Calculated properties

- Sc7O6N3 in P-31m: DFT-r2SCAN shear modulus 102 GPa, Young's modulus 249 GPa
- beta-strontium cyanamide in R-3m: HSEsol magnetic moment 0.00 μB/atom
- Zr2S in Pnnm, (010) surface: r²SCAN+rVV10 work function 3.62 eV
- Ca3Y2GeS4 in Cm: DFT-r2SCAN density 3.54 g/cm³, energy above competing phases 73 meV/atom, cohesive energy 5.11 eV/atom
- intermetallic Mg2Al7 in P-31m: DFT-r2SCAN mean energy of a set of vacancies 0.82 eV
- LiGdHg22Cd8S32 in P1: r²SCAN+rVV10 shear modulus 13 GPa, Young's modulus 36 GPa
- intermetallic Ti15W17 in Fm-3m: DFT-r2SCAN formation energy -0.01 eV/atom
- ZnSbO3F in Cm: r²SCAN+rVV10 density 6.24 g/cm³, energy above competing phases 15 meV/atom, cohesive energy 4.21 eV/atom
- CaTi2Ta4N10 (calcium titanium tantalum nitride) in Cm, helium in an interstitial position (He_i): DFT-r2SCAN change of the cell's net moment with one He atom added 0.00 μB
- HfZr3Sn4O12 (hafnium zirconium tin oxide) in Pc: DFT-r2SCAN energy above competing phases 38 meV/atom
- AlV2O4 (aluminum vanadium oxide) in Pmma: DFT-r2SCAN density 4.49 g/cm³, energy above competing phases 33 meV/atom, cohesive energy 6.27 eV/atom, states at Fermi level 0.16 per eV per atom
- CuGaCl4 (copper gallium chloride) in I-4: DFT-r2SCAN hole self-trapping energy 0.32 eV, depth of the self-trapped hole's level 0.76 eV
- Cd7Zn2(OH)Se2S6Cl in P2_1/m: HSE06+D3 calculated least direct gap 2.26 eV, calculated band gap with spin-orbit coupling 2.23 eV, density 4.88 g/cm³, energy above competing phases 38 meV/atom
- Zn6Al10B (zinc aluminum boride) in R3m: DFT-r2SCAN formation energy 0.09 eV/atom
- Ta4CN3 in Fmm2: DFT-r2SCAN shear modulus 233 GPa, Young's modulus 569 GPa
- Ni7CuSi16 in Fm-3m, (331) surface, no spin: DFT-r2SCAN surface energy 1.19 J/m2
- garnet-type Ca3Zn3Te2O12, ion: Mn2+, site: Ca: a hybrid's calculation of manganese's light (HSE06 ΔSCF on r²SCAN+U's structure, scaled to measurement) energy of Mn²⁺'s emission 2.04 eV
- Cs4TeO5 in C2: DFT-r2SCAN density 5.04 g/cm³, energy above competing phases -72 meV/atom, cohesive energy 3.46 eV/atom
- Cu2Ni2Mo3O12 (copper nickel molybdenum oxide) in C2/c: r²SCAN+U calculated band gap 0.94 eV
- HfZrO4 (HZO) in P2_1/c, (12-1) surface plane, against: InP: HSE06, as a correction to r²SCAN ionisation energy by HSE06 8.20 eV, electron affinity by HSE06 2.71 eV
- Ta2Si (ditantalum silicide) in I4/mcm: DFT-r2SCAN volume 16.0 Å³/atom
- Li2MgAl2S5 in P21: DFT-r2SCAN density 2.05 g/cm³, energy above competing phases 17 meV/atom, cohesive energy 4.18 eV/atom
- intermetallic Ta2CoIr3 in I4_1md: DFT-r2SCAN formation energy -0.58 eV/atom
- LaZrAs (lanthanum zirconium arsenide) in P4/nmm: DFT-r2SCAN shear modulus 44 GPa, Young's modulus 110 GPa
- Sr6Pb12(OH)4S15I2 in C2/m: vdW-DF3-opt2 density 5.90 g/cm³
- (101)-oriented BiOS surface in I4/mmm: r²SCAN+rVV10 ionization potential 4.53 eV
- CoPtGe2 (cobalt platinum germanide) in P2_1/m: DFT-r2SCAN shear modulus 85 GPa, Young's modulus 219 GPa
- LiTi3O4 (lithium titanium oxide) in P-31m: DFT-r2SCAN formation energy -2.72 eV/atom
- In4Sb3Te in P3m1: r²SCAN+rVV10 bulk modulus 41 GPa
- Cu21Mn3Si3O12(PO4)5 in P1: DFT-r2SCAN volume 11.4 Å³/atom
- brannerite CeTi2O6: PBE0 magnetic moment 0.00 μB/atom
- intermetallic Co2NbIn in Fm-3m: DFT-r2SCAN volume 14.5 Å³/atom